Simulation summary

Experiment gives TiAl2 (Cmmm) a volume of 16.09 Å³/atom (diffraction). DFT (PBE) gives TiAl2 in Cmmm a mean atomic volume of 15.9 Å³/atom.
PET-OMat-S (machine-learned potential) predicts that TiYSi in P4/nmm has an enthalpy of formation of -0.68 eV atom⁻¹.
DFT (PBE) gives Ge substituting for P (site 5 of 5) in Ga7P5As2 in Cm (1 in 15) a lattice parameter a of 6.843 Å, a unit cell dimension b of 3.950 Å, a c-axis length of 22.67 Å, an average of the 4 shortest interatomic distances from the doping site of 2.440 Å and a change in average atomic volume of 0.655 %.
When Zr3N4 (cubic (c-Zr3N4), I-43d) is measured, the bulk modulus is 219 GPa. PET-OMat-S (machine-learned potential) gives zirconium(IV) nitride in I-43d a bulk modulus K of 116 GPa.
HSE06@PBE gives a 2D sheet of germanium monosulfide a VBM depth below vacuum of 5.53 eV.
DFT (PBEsol) gives V_Ga[0] in GaScN2 in R-3m (simulation box of 28 atoms) an average nearest-neighbor outward relaxation at the defect site of 0.146 Å and a max. displacement of host atoms of 0.152 Å.
DFT (PBEsol) gives Ti2N2O in Cmc2_1 an enthalpy of formation of -1.90 eV atom⁻¹.
DFT (PBEsol) gives V_Sb[0] (site 1 of 3) in a sheet of Sb3GaSe4Te2 (20-atom supercell, referenced to the pure elements) a defect formation enthalpy ΔHf of 1.96 eV.